Calculated properties

At the RPBE+D3 level, GaInSeTe (R3m, #160) shows an atomic volume of 30.7 A^3/atom.
At the PBEsol level, Co$_{3}$Zr$_{3}$Ge$_{2}$Si (P-6, #174) shows an atomic volume of 14.8 A^3/atom.
According to PET-OMat-S (machine-learned potential), Nb$_{3}$TaAs$_{2}$P$_{2}$ (Pmm2, #25) has an atomic volume of 16.9 A^3/atom.
At the PBE+U level, NaTlCrO3 (Pna2_1, no. 33) shows an atomic volume of 16.0 A^3/atom.
When Au (Fm-3m) is measured, the volume is 16.88 Å³/atom (293 K, diffraction). At the r2SCAN level, Au (Im-3m) shows an atomic volume of 17.9 A^3/atom.
According to PBE, CrF$_{3}$ (R-3c, #167) has an atomic volume of 12.3 A^3/atom.
At the PBEsol level, TiSi$_{3}$C$_{4}$ (P3m1, #156) shows an atomic volume of 10.9 A^3/atom.
Experiment gives Ni (Fm-3m) a volume of 10.94 Å³/atom (diffraction). At the revPBE level, hexagonal close-packed Ni shows an atomic volume of 11.0 A^3/atom.
At the PET-OMat-S (machine-learned potential) level, NbW$_{4}$ (I4/mmm, #139) shows an atomic volume of 16.5 A^3/atom.
At the SevenNet-l3i5 (machine-learned potential) level, In2GaAlO6 (R3) (+1% uniaxial strain along [0001]) shows an atomic volume of 11.1 A^3/atom.
At the PBEsol level, Zn$_{4}$HgS$_{5}$ (R3m, #160) shows an atomic volume of 20.4 A^3/atom.
According to PBEsol, HfZrTiN3 (P3m1) has an atomic volume of 10.8 A^3/atom.
In the lab, C (P63/mmc) shows a volume of 5.56 Å³/atom (diffraction). According to MACE-MPA-0 (machine-learned potential), lonsdaleite (C) (P63/mmc) has an atomic volume of 5.8 A^3/atom.
According to Tersoff (force field), GeSi$_{4}$ (R-3m, #166) (-0.5% biaxial strain in the (0001) plane) has an atomic volume of 20.4 A^3/atom.
According to PBEsol, Al$_{2}$Ga$_{2}$InN$_{5}$ (R3m, #160) has an atomic volume of 11.8 A^3/atom.
According to GFN1-xTB (tight binding), PbSi$_{3}$C$_{2}$Ge$_{2}$ (P3m1, #156) has an atomic volume of 17.3 A^3/atom.
At the SevenNet-l3i5 (machine-learned potential) level, NiRuW$_{4}$ (R-3m, #166) (remark: doubtful: it relaxed to a cell whose proportions differ from the given one's by over 8%) shows an atomic volume of 17.2 A^3/atom.
At the PET-OMAD-S (machine-learned potential) level, Ga6AlAs7 (R3m) (-1.5% uniaxial strain along [1-100]) shows an atomic volume of 22.6 A^3/atom.
At the r2SCAN level, spinel Cr$_{2}$HgS$_{4}$ shows an atomic volume of 19.5 A^3/atom.
According to MACE-MPA-0 (machine-learned potential), Fe$_{2}$ZnSe$_{4}$ (Fd-3m, #227) has an atomic volume of 19.1 A^3/atom.
According to SevenNet-0 (machine-learned potential), NbTaC$_{2}$ (P-3m1, #164) has an atomic volume of 11.7 A^3/atom.
According to PBE, MnCdSe$_{2}$ (R-3m, #166) (-1.5% uniaxial strain along [0001]) has an atomic volume of 21.7 A^3/atom.
At the PBE level, Al$_{8}$Ni$_{4}$Y (I4/mmm, #139) shows an atomic volume of 14.4 A^3/atom.
At the PBE level, SnCdSe2 (P4/mmm) (-2.4% uniaxial strain along [001]) shows an atomic volume of 25.2 A^3/atom.
When Ir (Fm-3m) at ambient pressure is measured, the volume is 14.15 Å³/atom (diffraction). According to MACE-MPA-0 (machine-learned potential), face-centered cubic Ir (at 4.5 GPa) has an atomic volume of 14.2 A^3/atom.
At the PET-OMat-S (machine-learned potential) level, Pt$_{5}$Ca (P6/mmm, #191) shows an atomic volume of 18.6 A^3/atom.
At the PBE+D3(BJ) level, Mo$_{4}$SSe$_{4}$Te$_{3}$ (P3m1, #156) (+3% biaxial strain in the (0001) plane) shows an atomic volume of 22.0 A^3/atom.
At the PBEsol level, VWO5 (I4mm) (at 5 GPa) shows an atomic volume of 15.9 A^3/atom.
At the PBE level, SnGe$_{3}$Te$_{4}$ (Cmmm, #65) shows an atomic volume of 28.5 A^3/atom.
In the lab, Al2O3 (R-3c) shows a volume of 8.50 Å³/atom (diffraction). At the PBEsol level, Al$_{2}$O$_{3}$ (P3$_{1}$21, #152) shows an atomic volume of 12.2 A^3/atom.
According to PBE, Sc2CoAl3 (P63/mmc) has an atomic volume of 16.7 A^3/atom.
Experiment gives BeF2 (P3121) a volume of 11.21 Å³/atom (100 K, diffraction). According to PBEsol, alpha-quartz BeF2 (P3121) has an atomic volume of 11.3 A^3/atom.